First-principles data

optPBE-vdW run on Ba2Ga7Sn (P-4m2) finished: density of states within about 0.2 eV of the Fermi energy = 0.326 states/eV per atom
LDA run on InPd3Zn2 (#123) finished: density of states within about 0.2 eV of the Fermi energy = 0.388 states/eV per atom
WC run on TiRh4Zn2Ge (P4/mmm) finished: density of states within about 0.2 eV of the Fermi energy = 0.310 states/eV per atom
PBEsol+SOC run on PtSe2Te2V (#156) finished: density of states within about 0.2 eV of the Fermi energy = 0.541 states/eV per atom, largest atomic spin magnetic moment = 1.578 μB, maximum absolute site-resolved orbital moment m_orb = 0.039 μB
SCAN+rVV10 run on PdV7 (#139) finished: density of states within about 0.2 eV of the Fermi energy = 0.817 states/eV per atom
r2SCAN run on CoNiCu (P4/nmm) finished: density of states within about 0.2 eV of the Fermi energy = 0.707 states/eV per atom, degree of spin polarisation around EF = -55.84 %, largest atomic spin magnetic moment = 1.918 μB
PBEsol run on Mn6ZnSn (Pm), at 2 GPa finished: density of states within about 0.2 eV of the Fermi energy = 1.110 states/eV per atom, degree of spin polarisation around EF = -11.00 %, largest atomic spin magnetic moment = 2.240 μB
BLYP run on InLa4Pd5 (#123) finished: density of states within about 0.2 eV of the Fermi energy = 0.798 states/eV per atom
r2SCAN run on SrAuAs (P-6m2), at 1 GPa finished: density of states within about 0.2 eV of the Fermi energy = 0.053 states/eV per atom
r²SCAN+D3(BJ) run on HfS6SnTa (#8) finished: density of states within about 0.2 eV of the Fermi energy = 0.231 states/eV per atom
BEEF-vdW run on MnNbO3 (#167), moments aligned ferromagnetically finished: density of states within about 0.2 eV of the Fermi energy = 0.319 states/eV per atom, degree of spin polarisation around EF = -84.73 %, largest atomic spin magnetic moment = 4.313 μB
r2SCAN run on β1-Cu3Al (Fm-3m), +1% uniaxial strain along [111] finished: density of states within about 0.2 eV of the Fermi energy = 0.255 states/eV per atom, mean magnitude of the group velocity on the Fermi surface = 12.26 10⁵ m/s, strain energy = 0.939 meV per atom, uniaxial tensile stress (negative in compression) = 2.713 GPa
PBEsol run on Ge4Pt2Ta3Zr (#8), -1% [001] uniaxial strain finished: density of states within about 0.2 eV of the Fermi energy = 0.384 states/eV per atom, strain energy = 0.489 meV per atom, uniaxial tensile stress (negative in compression) = -0.782 GPa
mBEEF run on OsTa3 (#223), +0.75% [110] uniaxial strain finished: density of states within about 0.2 eV of the Fermi energy = 0.563 states/eV per atom, strain energy = 0.721 meV per atom, uniaxial tensile stress (negative in compression) = 1.943 GPa
PBEsol run on PtCo2CuRuAl5 (Cm), -1.5% uniaxial strain along [010] finished: density of states within about 0.2 eV of the Fermi energy = 0.578 states/eV per atom, strain energy = 2.125 meV per atom, uniaxial tensile stress (negative in compression) = -3.164 GPa
optB88-vdW run on Mo2Te6W (#12), under biaxial strain of +1.2% in the (001) plane (remark: doubtful: the average over energy may be far from the value at the Fermi level itself, and can even change the other way) finished: density of states within about 0.2 eV of the Fermi energy = 0.580 states/eV per atom
r2SCAN run on Si5GeC4 (Imm2) finished: density of states within about 0.2 eV of the Fermi energy = 0.074 states/eV per atom
optB88-vdW run on B2 GaRu, under biaxial strain of -1.5% in the (001) plane finished: density of states within about 0.2 eV of the Fermi energy = 0.929 states/eV per atom, mean magnitude of the group velocity on the Fermi surface = 4.689 10⁵ m/s, strain energy = 5.209 meV per atom, average in-plane stress (σxx + σyy)/2 (tensile > 0) = -4.236 GPa
vdW-DF-cx run on Co2CuNi (#11) finished: density of states within about 0.2 eV of the Fermi energy = 1.043 states/eV per atom, degree of spin polarisation around EF = -67.26 %, largest atomic spin magnetic moment = 1.553 μB
r2SCAN run on NiRu9 (#187), under biaxial strain of -2.4% in the (0001) plane finished: density of states within about 0.2 eV of the Fermi energy = 0.845 states/eV per atom, strain energy = 36.20 meV per atom, average in-plane stress (σxx + σyy)/2 (tensile > 0) = -18.78 GPa
PBEsol run on CuPtRhTi (#47), at a pressure of 6 GPa finished: density of states within about 0.2 eV of the Fermi energy = 0.205 states/eV per atom, mean magnitude of the group velocity on the Fermi surface = 4.169 10⁵ m/s
SG4 run on Al2C3Ta5 (#166) finished: density of states within about 0.2 eV of the Fermi energy = 0.193 states/eV per atom
r2SCAN run on Br5Rb2V (#107) (remark: doubtful: the average over energy may be far from the value at the Fermi level itself, and can even change the other way) finished: density of states within about 0.2 eV of the Fermi energy = 0.697 states/eV per atom
vdW-DF2 run on WMoIrCu (Pmm2), +2% uniaxial strain along [010] finished: density of states within about 0.2 eV of the Fermi energy = 0.681 states/eV per atom, mean magnitude of the group velocity on the Fermi surface = 4.195 10⁵ m/s
MGGAC run on LaFe2Sn (P63/mmc) finished: density of states within about 0.2 eV of the Fermi energy = 0.630 states/eV per atom, degree of spin polarisation around EF = -40.27 %, largest atomic spin magnetic moment = 2.554 μB
r2SCAN run on Pt2Si2Sn (#194) finished: density of states within about 0.2 eV of the Fermi energy = 0.271 states/eV per atom
LDA run on PdSc2Zn (#225) finished: density of states within about 0.2 eV of the Fermi energy = 0.653 states/eV per atom, mean magnitude of the group velocity on the Fermi surface = 4.376 10⁵ m/s
HSE06 run on InNb2Rh2 (#139) (remark: doubtful: it relaxed to a cell whose proportions differ from the given one's by over 8%) finished: density of states within about 0.2 eV of the Fermi energy = 0.442 states/eV per atom
r2SCAN run on NpPd5Al2 (I4/mmm) (remark: not the ground state) finished: density of states within about 0.2 eV of the Fermi energy = 0.568 states/eV per atom, degree of spin polarisation around EF = 63.05 %, largest atomic spin magnetic moment = 3.609 μB
r2SCAN run on CrS4V4 (#87) finished: density of states within about 0.2 eV of the Fermi energy = 0.581 states/eV per atom
PBEsol run on Cl3Cr (#221), with the lattice vectors of MoCl3 finished: density of states within about 0.2 eV of the Fermi energy = 1.285 states/eV per atom, mean magnitude of the group velocity on the Fermi surface = 1.556 10⁵ m/s, degree of spin polarisation around EF = 99.64 %, largest atomic spin magnetic moment = 2.687 μB [expt.: unstrained Cl3Cr (R-3): ordered moment 2.86 μB (single crystal, for Cr, 5.5 K, single-crystal neutron diffraction)]
OFR2 run on NpS (#225) finished: density of states within about 0.2 eV of the Fermi energy = 1.909 states/eV per atom, mean magnitude of the group velocity on the Fermi surface = 1.539 10⁵ m/s, degree of spin polarisation around EF = 63.20 %, largest atomic spin magnetic moment = 3.589 μB [expt.: ordered moment 0.7 μB (for Np)]